Compound, Symmetry, Method, Result, measured
Zn2CdF6, C2/m, r²SCAN, ⟨V_Bader⟩(Cd) 14.8 Å3; ⟨V_Bader⟩(Zn) 8.8 Å3; ⟨V_Bader⟩(F) 14.5 Å3, -
Sn2MnSbTe5, Cmc21, HSE, theoretical min. direct gap 0.41 eV, -
BiAc2K3S6, C2/m, HSE, theoretical min. direct gap 3.96 eV; theoretical energy gap including spin-orbit interaction 3.17 eV; theoretical minimum vertical band gap in the presence of SOC 3.21 eV, -
InSbTe2, R3m, r2SCAN+rVV10, bulk modulus B 26 GPa, -
GaNiFeV, I-4m2, r²SCAN, shear elastic modulus 81.6 GPa; modulus of elasticity 214 GPa; Poisson's coefficient ν 0.31; theoretical density 8.13 g/cc; incompressibility K 186 GPa; universal anisotropy index A^U 2.0, -
monoclinic Cu6La, -, r²SCAN, V/N 14.9 Å3/atom, volume 15.26 Å³/atom (diffraction)
PtIrW2, Pmm2, r²SCAN, mean Bader effective charge QB of W 0.90 e; mean Bader effective charge QB of Ir -0.88 e; mean Bader effective charge QB of Pt -0.91 e, -
Hg3AsS4Br, P63mc, r²SCAN, B/G ratio 1.92; vl 2.66 km s⁻¹; shear wave velocity 1.48 km s⁻¹; Debye sound velocity vD 1.64 km s⁻¹; ΘD 165 K; theoretical minimum κL 0.36 W/m-K, -